Computed values

tetragonal Y2SiWO8 [I-4, No. 82], +1.5% strain applied along the [001] axis / GGA-PBE / computed minimum vertical band gap 3.053 eV
trigonal WMoS2Se2 [P3m1, No. 156] / HSEsol / computed Eg 1.21 eV [measured: WMoS2Se2 (alloy, P63/mmc): optical gap = 1.74 eV (nanostructure, UV-Vis absorbance)]
epsilon-tantalum nitride [P-62m, No. 189], -0.8% strain applied along the [0001] axis / MACE-MPA-0 (machine-learned potential) / mean atomic volume 11.1 A^3/atom [measured: unstrained TaN (P-62m): volume = 11.34 Å³/atom (diffraction)]
trigonal ScCuS2 [P3m1, No. 156], 3 GPa / r2SCANh / computed minimum vertical band gap 2.479 eV [measured: ScCuS2 (P3m1) at ambient pressure: smallest direct gap = 2.3 eV (optical absorption)]
tetragonal Pb2ZrNbO6 [P4/mmm, No. 123] / GGA-PBE / DOS within ~0.2 eV of EF 0.340 states/eV per atom
trigonal Rh3Co7 [P3m1, No. 156], biaxial ε∥ = -1%, (0001) plane / GGA-PBEsol / DOS within ~0.2 eV of EF 1.051 states/eV per atom / spin polarization near the Fermi level -21.56 % / highest spin moment of any atom 1.728 μB / mean in-plane normal stress in the tension-positive convention -5.711 GPa
WO2, sheet / GGA-PBEsol / electron affinity (EA) 4.96 eV
CdWMoO6, 2D slab / GGA-PBEsol / E_vac − EF 4.54 eV
trigonal nickel disilicide (NiSi2) [P-3m1, No. 164], at the lattice parameters of NiAl2 / GGA-PBE / computed Eg 0.00 eV
H4MgCdO4, 2D slab, isotropic in-plane strain of +1% / GGA-PBEsol (remark: doubtful) / hole effective mass mh* harmonically averaged over directions 1.153 m_e
Cs2TiCl6 [Fm-3m], at 2 GPa / GGA-PBE / mean atomic volume 28.5 A^3/atom [measured: Cs2TiCl6 (Fm-3m) at ambient pressure: volume = 29.64 Å³/atom (diffraction)]
orthorhombic SnGeSi4 [Imm2, No. 44] / PET-MAD-S 1.6 (machine-learned potential) / mean atomic volume 22.8 A^3/atom